inverse Heusler Mn2CoGe, substitutional magnesium on the manganese site (MgMn) (next to 4 Ge and 4 Mn), 12.5% Mg-doped / DFT-PBEsol (remark: doubtful) / lattice constant a: 5.722 Å / mean distance from the doped site to its 8 nearest neighbours: 2.546 Å / change in volume per atom: 3.986 %
Hf3GeO8 [P2/m] / hybrid DFT (HSE06) / lattice constant a: 4.720 Å / lattice constant b: 3.155 Å / lattice constant c: 9.471 Å
MnFe4B2P [Fmmm] / DFT-PBEsol / lattice constant a: 7.650 Å / lattice constant b: 7.653 Å / lattice constant c: 10.10 Å
lithium tantalum vanadium sulfide (Li2TaVS4) [Amm2] / DFT (r2SCAN) / lattice constant a: 12.75 Å / lattice constant b: 3.303 Å / lattice constant c: 5.718 Å / density: 5.158 g/cm³ / mean distance to the nearest neighbour: 2.459 Å / mean distance from Ta to its 6 nearest neighbours: 2.482 Å
iron arsenide (Fe5As) [Cmmm] / DFT-PBEsol / lattice constant a: 2.909 Å / lattice constant b: 11.85 Å / lattice constant c: 3.894 Å / density: 8.763 g/cm³ / mean distance to the nearest neighbour: 2.426 Å / shortest distance between two atoms: 2.422 Å
TiMoSiC3 [P3m1] / DFT (r2SCAN) / lattice constant a: 3.277 Å / lattice constant c: 15.61 Å
Al4NP3 [Cm], substitutional tin on the aluminum site (SnAl) (site 3 of 4), 1/16 substitution / DFT (r2SCAN) / lattice constant a: 12.26 Å / lattice constant b: 3.690 Å / lattice constant c: 6.418 Å / mean distance from the doped site to its nearest neighbour: 2.226 Å / change in volume per atom: 1.697 %
beryllium telluride (BeTe) [F-43m], substitutional platinum on the beryllium site (PtBe), 1/16 substitution / DFT (r2SCAN) / lattice constant a: 5.682 Å / mean distance from the doped site to its 4 nearest neighbours: 2.612 Å / change in volume per atom: 1.324 %
Mo3Cr [P4/mmm] / DFT (r2SCAN) / lattice constant a: 3.083 Å / lattice constant c: 6.158 Å / density: 9.641 g/cm³ / mean distance to the nearest neighbour: 2.654 Å / shortest distance between two atoms: 2.638 Å
cesium titanium fluoride (Cs2TiF6) [Fm-3m], substitutional antimony on the titanium site (SbTi), 1/4 substitution / DFT (r2SCAN) / lattice constant a: 9.089 Å / mean distance from the doped site to its 6 nearest neighbours: 2.037 Å / change in volume per atom: 1.826 %
chalcopyrite-type ZnGeP2, substitutional silicon on the zinc site (SiZn), 1/8 substitution / DFT (r2SCAN) / lattice constant a: 5.479 Å / lattice constant c: 10.61 Å / mean distance from the doped site to its 4 nearest neighbours: 2.260 Å / change in volume per atom: -0.014 %
ZrNAt [Pmmn] / HSE06+D3 / lattice constant a: 3.772 Å / lattice constant b: 4.096 Å / lattice constant c: 9.917 Å / density: 6.833 g/cm³ / mean distance to the nearest neighbour: 2.442 Å / mean distance from At to its 2 nearest neighbours: 3.045 Å
strontium cadmium phosphide (Sr3Cd2P4) [C2/m] / DFT (r2SCAN) / lattice constant a: 16.06 Å / lattice constant b: 4.359 Å / lattice constant c: 6.909 Å / density: 4.538 g/cm³ / mean distance to the nearest neighbour: 2.701 Å / β of the conventional cell: 112.3 °
LaAg2Si2 [I4/mmm] / DFT (r2SCAN) / lattice constant a: 4.312 Å / lattice constant c: 10.64 Å / density: 6.898 g/cm³ / mean distance to the nearest neighbour: 2.638 Å / shortest distance between two atoms: 2.342 Å [measured: a = 4.295, c = 10.64 Å (diffraction)]
hafnium iron silicide (Hf4FeSi) [P4/mcc] / DFT (r2SCAN) / lattice constant a: 6.367 Å / lattice constant c: 5.487 Å / density: 11.91 g/cm³ / mean distance to the nearest neighbour: 2.659 Å / shortest distance between two atoms: 2.642 Å
MgTa2O6 [P42/mnm], Ni substituting for Mg, 1 in 4 / hybrid DFT (HSE06) / lattice constant a: 4.724 Å / lattice constant c: 9.165 Å / mean distance from the doped site to its 6 nearest neighbours: 2.092 Å / change in volume per atom: -0.160 %
intermetallic RhPtNiAl3 [P4mm] / DFT (r2SCAN) / lattice constant a: 2.938 Å / lattice constant c: 9.128 Å
intermetallic CoPdAu2Sn4 [C2/m] / DFT (r2SCAN) / lattice constant a: 12.96 Å / lattice constant b: 4.154 Å / lattice constant c: 7.234 Å / density: 10.58 g/cm³ / mean distance to the nearest neighbour: 2.645 Å / β of the conventional cell: 123.5 °
cubic InAs [F-43m], substitutional niobium on the indium site (NbIn), 25% Nb-doped / DFT (r2SCAN) / lattice constant a: 6.077 Å / mean distance from the doped site to its 4 nearest neighbours: 2.573 Å / change in volume per atom: -1.523 %
tantalum selenide (TaSe2) [P-6m2] / r2SCAN+D3(BJ) / lattice constant a: 3.448 Å / lattice constant c: 25.68 Å [measured: a = 3.436 Å (4Ha)]
magnesium iridium phosphide (MgIrP) [P21/c] / DFT (r2SCAN) / lattice constant a: 5.337 Å / lattice constant b: 5.175 Å / lattice constant c: 7.510 Å / β of the conventional cell: 116.4 °
Pt2B [P63/mmc], Co substituting for Pt, 1 in 16 / DFT (r2SCAN) / lattice constant a: 2.921 Å / lattice constant c: 10.26 Å / mean distance from the doped site to its 3 nearest neighbours: 2.184 Å / change in volume per atom: -1.219 %
zirconium telluride (Zr5Te4) [I4/m], substitutional gold on the zirconium site (AuZr) (12-fold site), 1/15 substitution / DFT (r2SCAN) / lattice constant a: 10.87 Å / lattice constant c: 3.824 Å / mean distance from the doped site to its 12 nearest neighbours: 3.142 Å / change in volume per atom: -1.306 %
α-Ti [P63/mmc], substitutional copper (CuTi), 1/36 substitution / DFT (r2SCAN) / lattice constant a: 2.924 Å / lattice constant c: 4.624 Å / mean distance from the doped site to its 12 nearest neighbours: 2.857 Å / change in volume per atom: -1.089 %